crystal	space group	system	functional	mean atomic volume [Å^3/atom]	experiment
Li2YbGdF8	I-4	-	DFT-PBEsol	11.8	-
NbLi7O6	R3	biaxially strained by +2% in the (11-20) plane	DFT (LDA)	9.2	-
Zn2SiO4	I-42d	-1% uniaxial strain along [001]	DFT-PBEsol	11.3	unstrained Zn2SiO4 (R-3): volume 12.46 Å³/atom (diffraction)
Na2CuBi3ZrS8	C2/m	-	DFT-PBEsol	22.7	-
Al4Ni2PtTi	R3m	-	DFT-r2SCAN	13.6	-
SnNi7	P-6m2	-	SevenNet-0 (machine-learned potential)	11.8	-
PdRh4Sc5	P4/mmm	-	MACE-MPA-0 (machine-learned potential)	17.1	-
Zn3PdBa	Pm-3m	-	DFT-r2SCAN	23.4	-
copper aluminate spinel	-	-	MACE-MPA-0 (machine-learned potential)	9.7	volume 9.33 Å³/atom (diffraction)
MoNbAs4	P2/m	-	DFT-PBEsol	17.1	-
V2MoSi	Ama2	-	DFT-PBEsol	13.2	-
Cd5Mg2Te7	R3m	biaxially strained by +0.75% in the (0001) plane	DFT-r2SCAN	35.1	-
MoTaNb4Zr2Ge4	I4mm	-	DFT-PBEsol	17.2	-
Ga2TeSe	Ima2	-	DFT-r2SCAN	26.6	-
Zn6STe5	P3m1	biaxially strained by +1.5% in the (10-10) plane	PET-OMat-S (machine-learned potential)	28.5	-
TiZrSi2	Pmm2	under 3 GPa pressure	DFT-PBEsol	15.5	-
BiCs6SbSe6	R3m	-	DFT-r2SCAN	42.1	-
Mo5W2Ta	P4/mmm	-	MS1	15.8	-
AuPd3Zr4	Pm	-	DFT-PBEsol	18.8	-
AlLiSiGeO6	P2	biaxially strained by +0.5% in the (010) plane	DFT-HSE06	13.9	-
ScSiSe3	R-3	biaxially strained by +1.5% in the (0001) plane	r2SCAN+D3(BJ)	24.7	-
AlGa3PAs3	P3m1	biaxially strained by -1% in the (10-10) plane	CHGNet 0.3.0 (machine-learned potential)	22.7	-
Heusler NbCo2Al	Fm-3m	-	DFT-r2SCAN	13.0	-
Nb2Ta2SiC2	R3m	-	DFT-PBEsol	13.8	-